Simulation summary

Pd3ZnIn2 [P-3m1], compare: mixture | RPBE | V_0 (RPBE) 17.42 Å³ per atom | energy of formation E_f at the RPBE level -0.477 eV atom⁻¹
Zr2AlC MAX phase, compare: mixture | RPBE | V_0 (RPBE) 17.72 Å³ per atom | energy of formation E_f at the RPBE level -0.659 eV atom⁻¹
calcium yttrium carbide (CaY2C6) [C2/m, monoclinic], compare: mixture | RPBE | V_0 (RPBE) 14.86 Å³ per atom | energy of formation E_f at the RPBE level -0.125 eV atom⁻¹
lutetium aluminum silicide (LuAl2Si2) [P-3m1, trigonal], compare: mixture | RPBE | V_0 (RPBE) 19.90 Å³ per atom | energy of formation E_f at the RPBE level -0.307 eV atom⁻¹
intermetallic ScZrPt2 [Fm-3m, cubic], compare: mixture | RPBE | V_0 (RPBE) 18.89 Å³ per atom | energy of formation E_f at the RPBE level -1.060 eV atom⁻¹
silver lead bromide (Ag2PbBr4) [I4/mmm, tetragonal], compare: mixture | RPBE | V_0 (RPBE) 32.92 Å³ per atom | energy of formation E_f at the RPBE level -0.564 eV atom⁻¹
intermetallic ScCuSn [P6_3mc, hexagonal], compare: structure | RPBE | V_0 (RPBE) 20.01 Å³ per atom | energy of formation E_f at the RPBE level -0.508 eV atom⁻¹
beta-thorium tetrachloride, compare: structure | RPBE | V_0 (RPBE) 30.33 Å³ per atom | energy of formation E_f at the RPBE level -2.122 eV atom⁻¹; vs experimental value: volume 26.98 Å³/atom (diffraction), formation enthalpy -1186.6 kJ/mol (298.15 K)
intermetallic BaCu [P6_3/mmc, hexagonal], compare: mixture | RPBE | V_0 (RPBE) 38.28 Å³ per atom | energy of formation E_f at the RPBE level -0.097 eV atom⁻¹
intermetallic SrTl3 [Pm-3m, cubic], compare: mixture | RPBE | V_0 (RPBE) 33.59 Å³ per atom | energy of formation E_f at the RPBE level -0.218 eV atom⁻¹
lithium beryllium palladium bromide (LiBePdBr5) [Pm, monoclinic], compare: mixture | RPBE | V_0 (RPBE) 39.65 Å³ per atom | energy of formation E_f at the RPBE level -0.887 eV atom⁻¹
Na2Mg2Br3Cl3 [R3, rhombohedral], compare: mixture | RPBE | V_0 (RPBE) 26.92 Å³ per atom | energy of formation E_f at the RPBE level -1.604 eV atom⁻¹